Q: What does DFT-r2SCAN give for intermetallic SrCaAu2 (space group Fm-3m)?
A: The heat of formation is -0.77 eV atom⁻¹.

Q: What does r²SCAN+D4 give for LiMo3Te3I (space group P-1) (no spin)?
A: The heat of formation is -0.46 eV atom⁻¹.

Task: estimate the DFT-PBE result for Rb2Au3Sb (space group R3m).
Answer: heat of formation -0.34 eV atom⁻¹

Task: estimate the DFT-PBEsol result for B1 ScS.
Answer: heat of formation -2.01 eV atom⁻¹
Experimentally, it has a formation enthalpy of -413 kJ/mol, or -2.14 eV/atom (powder, 298 K, mass-loss Knudsen effusion).

Q: What does DFT-r2SCAN give for NaNiCu3As2 (sodium nickel copper arsenide) (space group R3m)?
A: The heat of formation is -0.19 eV atom⁻¹.

Q: What does DFT-PBE give for LiAuSb (space group F-43m)?
A: The heat of formation is -0.47 eV atom⁻¹.

Task: estimate the DFT-r2SCAN result for Ra2Pd2Hg (space group Immm).
Answer: heat of formation -0.48 eV atom⁻¹

Q: What does r²SCAN+rVV10 give for Tl2SeO3 (space group P-3)?
A: The heat of formation is -0.90 eV atom⁻¹.

Task: estimate the r²SCAN+rVV10 result for Sc2SbTe (space group P63/mmc).
Answer: heat of formation -1.28 eV atom⁻¹

Q: What does DFT-r2SCAN give for PbAlF5 (lead aluminum fluoride) (space group P2_1/m)?
A: The heat of formation is -3.30 eV atom⁻¹.

Task: estimate the DFT-r2SCAN result for Hf2W3NiSi3 (hafnium tungsten nickel silicide) (space group Amm2).
Answer: heat of formation -0.51 eV atom⁻¹

Task: estimate the DFT-r2SCAN result for SrGa2Br6 (strontium gallium bromide) (space group Pnma).
Answer: heat of formation -1.40 eV atom⁻¹

Q: What does optB86b-vdW give for InO(OH) (space group Pmn2_1)?
A: The heat of formation is -1.50 eV atom⁻¹.

Task: estimate the r²SCAN+rVV10 result for CsRbI2 (cesium rubidium iodide) (space group R-3m).
Answer: heat of formation -1.73 eV atom⁻¹

Q: What does DFT-r2SCAN give for Sr2HgWO6 (strontium mercury tungsten oxide) (space group C2/m)?
A: The heat of formation is -2.38 eV atom⁻¹.

Q: What does DFT-r2SCAN give for ThHg2 (space group P6/mmm)?
A: The heat of formation is -0.33 eV atom⁻¹.